Calculations on monoclinic InSbSe4 (space group P2/m, No. 10) with DFT-HSE06 yield a computed min. direct gap of 0.71 eV, a computed Eg (with SOC) of 0.11 eV and a computed lowest direct energy gap with spin–orbit effects of 0.72 eV.

With DFT-r2SCAN, we obtain for tetragonal CuGaAlO4 (space group P4122, No. 91) a computed min. direct gap of 1.09 eV.

Calculations on C30H26N4S4 (space group P-1) with r²SCAN+rVV10 yield a computed min. direct gap of 3.24 eV.

Calculations on orthorhombic Cs8Bi2Te (space group Immm, No. 71) with DFT-HSE06 yield a computed min. direct gap of 1.10 eV, a computed Eg (with SOC) of 0.52 eV and a computed lowest direct energy gap with spin–orbit effects of 0.76 eV.

With DFT-HSE06, we obtain for rhombohedral FeInO3 (space group R-3, No. 148) a computed min. direct gap of 3.59 eV.

Calculations on Sr2GdO4 (space group Pbam) with DFT-HSE06 yield a computed min. direct gap of 0.71 eV.

Calculations on orthorhombic LaGaOS2 (space group Pca21, No. 29) with DFT-HSE06 yield a computed min. direct gap of 3.57 eV and a computed Eg (with SOC) of 3.53 eV. As measured, LaGaOS2 (Pbcm) has a band gap of 3.0 eV (diffuse reflectance).

Calculations on monoclinic GaVSe3 (space group P21/m, No. 11) with DFT-HSE06 yield a computed min. direct gap of 1.40 eV.

Calculations on triclinic C8H8NO9Pr (space group P-1, No. 2) with DFT-HSE06 (remark: 4f levels left out) yield a computed min. direct gap of 3.74 eV.

With DFT-HSE06, we obtain for hexagonal Gd3FeGaS7 (space group P63, No. 173) a computed min. direct gap of 2.74 eV.

With DFT-HSE06, we obtain for monoclinic Ba3Mg2Bi4 (space group C2/m, No. 12) a computed min. direct gap of 0.21 eV.

With DFT-HSE06, we obtain for hexagonal Cs3Mo2O7Br (space group P63/mmc, No. 194) a computed min. direct gap of 4.18 eV, a computed Eg (with SOC) of 4.05 eV and a computed lowest direct energy gap with spin–orbit effects of 4.05 eV.

With DFT-HSE06, we obtain for CsMnGe2Br8 (space group P-1) a computed min. direct gap of 1.13 eV.

With DFT-HSE06, we obtain for monoclinic K5Bi2F12 (space group C2/m, No. 12) a computed min. direct gap of 0.20 eV.

Calculations on C9H8F7NSi (space group P-1) with DFT-HSE06 yield a computed min. direct gap of 3.97 eV and a computed Eg (with SOC) of 3.88 eV.

With DFT-HSE06, we obtain for triclinic MgTi2Si4O12 (space group P1, No. 1) a computed min. direct gap of 2.62 eV.

Calculations on hexagonal Cu3Ta7O19 (space group P63/m, No. 176) with DFT-HSE06 yield a computed min. direct gap of 2.63 eV, a computed Eg (with SOC) of 2.43 eV and a computed lowest direct energy gap with spin–orbit effects of 2.60 eV.

With r²SCAN+rVV10, we obtain for monoclinic Tl3Bi2ScSe6 (space group C2/m, No. 12) a computed min. direct gap of 1.33 eV and a computed Eg (with SOC) of 0.51 eV.

With DFT-HSE06, we obtain for triclinic CsH3As4O12 (space group P1, No. 1) a computed min. direct gap of 5.14 eV and a computed Eg (with SOC) of 5.11 eV.

With DFT-HSE06, we obtain for rhombohedral Cs4HgAs2 (space group R-3m, No. 166) a computed min. direct gap of 1.62 eV, a computed Eg (with SOC) of 1.30 eV and a computed lowest direct energy gap with spin–orbit effects of 1.53 eV.

With DFT-HSE06, we obtain for KCuScCl6 (space group C2) a computed min. direct gap of 3.12 eV.

Calculations on RbKAu4As2 (space group I-4) with r²SCAN+rVV10 yield a computed min. direct gap of 0.67 eV and a computed Eg (with SOC) of 0.37 eV.

With DFT-HSE06, we obtain for monoclinic NaVTeO5 (space group P21/c, No. 14) a computed min. direct gap of 4.31 eV, a computed Eg (with SOC) of 4.30 eV and a computed lowest direct energy gap with spin–orbit effects of 4.30 eV.

With DFT-HSE06, we obtain for monoclinic Ti2I3Cl3 (space group Pm, No. 6) a computed min. direct gap of 2.33 eV and a computed Eg (with SOC) of 2.26 eV.